Computed values

C14 ScOs2 was studied in GGA-PBE, where its unit-cell parameter a equals 5.219 Å and its c equals 8.531 Å. In experiments on it, a = 5.179, c = 8.484 Å (C14).
Within LDA, gamma-InSe is found to have a unit-cell parameter a of 3.973 Å and a c of 24.388 Å. Experimentally, InSe (R3m) has a = 4, c = 24.946 Å (γ-3R, single crystal).
Within revPBE, orthorhombic Ag2CrO4 (remark: it relaxed far from the starting structure) is found to have a unit-cell parameter a of 14.790 Å, a b-axis length of 7.130 Å and a c of 6.356 Å. Experiment gives it a = 10.063, b = 7.029, c = 5.54 Å (on the paper's own axes).
Within revPBE, Li2ZnSnSe4 (Pc) is found to have a unit-cell parameter a of 6.874 Å, a b-axis length of 7.223 Å, a c of 10.969 Å and a crystallographic angle β of 128.74 °. Experiment gives it a = 6.685, b = 7.03 Å (single crystal, 296 K, single-crystal X-ray diffraction, on the paper's own axes).
Within optB86b-vdW, CsAg5Te3 (P42/mnm) is found to have a unit-cell parameter a of 14.616 Å and a c of 4.551 Å. As measured, CsAg5Te3 (P42/mnm) has a = 14.672, c = 4.601 Å (diffraction).
Within optB86b-vdW, CdMoTeO6 (P-42_1m) is found to have a unit-cell parameter a of 5.293 Å and a c of 9.041 Å. In experiments on CdMoTeO6 (P-421m), a = 5.286, c = 9.066 Å (293 K, diffraction).
Ti2CS (P6_3/mmc) was studied in r2SCANh, where its unit-cell parameter a equals 3.192 Å and its c equals 11.196 Å. As measured, it has a = 3.21, c = 11.22 Å (MAX phase).
Within vdW-DF-cx, monoclinic Cu6Sn5 is found to have a unit-cell parameter a of 11.008 Å, a b-axis length of 7.274 Å, a c of 9.778 Å and a crystallographic angle β of 98.54 °. When it is measured, a = 11.022, b = 7.282, c = 9.827 Å (on the paper's own axes).
Within optB88-vdW, Pb5S2I6 (C2/m) is found to have a unit-cell parameter a of 14.525 Å, a b-axis length of 4.474 Å, a c of 14.790 Å and a crystallographic angle β of 98.00 °. Experiment gives Pb5S2I6 (C2/m) a = 14.338, b = 4.437, c = 14.552 Å (single crystal, single-crystal X-ray diffraction, on the paper's own axes).
Within r²SCAN, LuAu2 (I4/mmm) is found to have a unit-cell parameter a of 3.653 Å and a c of 8.936 Å. Experimentally, it has a = 3.623, c = 8.875 Å (MoSi2 type).
Within revPBE, YAu2 (I4/mmm) is found to have a unit-cell parameter a of 3.780 Å and a c of 9.128 Å. As measured, it has a = 3.691, c = 8.959 Å (MoSi2 type).
β-tungsten oxide (W10O29) was studied in GGA-PBE, where its unit-cell parameter a equals 12.253 Å, its b-axis length equals 3.804 Å, its c equals 23.845 Å and its crystallographic angle β equals 94.88 °. Measurements on it find a = 12.08, b = 3.782, c = 23.62 Å (polycrystal, powder X-ray diffraction, on the paper's own axes).
Within r2SCAN+D3, chalcopyrite AgAlTe2 is found to have a unit-cell parameter a of 6.340 Å and a c of 12.010 Å. In experiments on it, a = 6.29, c = 11.83 Å (chalcopyrite).
Within r²SCAN, monoclinic CrS is found to have a unit-cell parameter a of 3.811 Å, a b-axis length of 5.895 Å, a c of 6.049 Å and a crystallographic angle β of 100.86 °.
Within PBE+D3, kieserite-type FeSO4·H2O (remark: D3 may have made this false) is found to have a unit-cell parameter a of 6.941 Å, a b-axis length of 7.711 Å, a c of 7.636 Å and a crystallographic angle β of 116.05 °. Experiment gives it a = 7.086, b = 7.554, c = 7.78 Å (monoclinic kieserite type (alpha), single crystal, 293 K, C2/c setting, single-crystal XRD, on the paper's own axes).
Li(H2SeO3)(HSeO3) (Pc) was studied in vdW-DF-cx, where its unit-cell parameter a equals 5.459 Å, its b-axis length equals 7.865 Å, its c equals 7.056 Å and its crystallographic angle β equals 122.11 °.